{"formula": "BaPbZr2O6", "sg": "P4/mmm", "xc": "r2SCAN meta-GGA", "volume [Å³ per atom]": 14.6}
{"formula": "In₂SbBr", "case": "2D sheet, same cell size and shape as In₂SbCl", "xc": "DFT (PBEsol)", "remark": "doubtful", "hole mass (harmonic mean over directions) [m_e]": 0.710}
{"formula": "ZrHfO4", "sg": "P4/mmm", "case": "at 15 GPa", "xc": "GW (G₀W₀@LDA)", "theoretical smallest direct gap [eV]": 5.231}
{"formula": "Li2PtPdZn4", "sg": "R-3m", "case": "-3% uniaxial strain along [11-20]", "xc": "DFT-LDA", "lattice constant c [Å]": 20.62, "density [g/cm³]": 9.150, "mean distance to the nearest neighbour [Å]": 2.567, "shortest distance from Pd to its first shell of neighbours [Å]": 2.570, "longest distance from Pd to its first shell of neighbours [Å]": 2.573, "mean transverse strain [%]": 1.509}
{"formula": "RuO2", "sg": "P42/mnm", "case": "-0.5% uniaxial strain along [001]", "experiment": "unstrained RuO2 (P42/mnm): band gap 0 eV (a metal, no gap)", "xc": "DFT (PBEsol)", "theoretical band gap [eV]": 0.00}
{"formula": "Sc₂YLuO₆", "sg": "No. 123", "xc": "DFT (PBEsol)", "theoretical smallest direct gap [eV]": 2.417}
{"formula": "CoFe₇", "sg": "No. 229", "case": "under biaxial strain of +2.4% in the (001) plane", "xc": "DFT (PBEsol)", "density [g/cm³]": 8.331, "mean distance to the nearest neighbour [Å]": 2.443, "shortest distance from Co to its first shell of neighbours [Å]": 2.443, "longest distance from Co to its first shell of neighbours [Å]": 2.443, "strain normal to the (001) plane [%]": -2.196}
{"formula": "MoTaHfC₃", "sg": "No. 12", "xc": "DFT (PBE)", "energy of formation [eV per atom]": -0.54}